La2AlSb4 [P-4m2] by r²SCAN+rVV10, at 300 K with vibrations => mean atomic volume at T = 300 K (r²SCAN, lattice vibrations included) 29.64 Å³ per atom
O6 Pt1 Sr4 [#167] by r²SCAN, at 300 K with vibrations => mean atomic volume at T = 300 K (r²SCAN, lattice vibrations included) 15.06 Å³ per atom [measured: volume = 14.81 Å³/atom (diffraction)]
N1 Pt1 Ti2 [#63] by r²SCAN, at 300 K with vibrations => mean atomic volume at T = 300 K (r²SCAN, lattice vibrations included) 12.75 Å³ per atom
Hf1 N4 Y3 [#65] by r²SCAN, at 300 K with vibrations => mean atomic volume at T = 300 K (r²SCAN, lattice vibrations included) 13.83 Å³ per atom
NaCaYCdF8 [I-4m2] by r²SCAN, at 300 K with vibrations => mean atomic volume at T = 300 K (r²SCAN, lattice vibrations included) 13.44 Å³ per atom
AuCu3-type YIn3 [Pm-3m] by r²SCAN+rVV10, at 300 K with vibrations => mean atomic volume at T = 300 K (r²SCAN, lattice vibrations included) 24.52 Å³ per atom [measured: volume = 24.33 Å³/atom (diffraction)]
Cu3 Ir1 Mg2 [#166] by r²SCAN, at 300 K with vibrations => mean atomic volume at T = 300 K (r²SCAN, lattice vibrations included) 14.64 Å³ per atom
chalcopyrite MgSiAs2 [I-42d] by r²SCAN, at 300 K with vibrations => mean atomic volume at T = 300 K (r²SCAN, lattice vibrations included) 23.55 Å³ per atom
As1 Hf2 Te2 [#166] by r²SCAN+rVV10, at 300 K with vibrations => mean atomic volume at T = 300 K (r²SCAN, lattice vibrations included) 26.03 Å³ per atom
ordered VW0.5Mo0.5 [#225] by r²SCAN, at 300 K with vibrations => mean atomic volume at T = 300 K (r²SCAN, lattice vibrations included) 14.44 Å³ per atom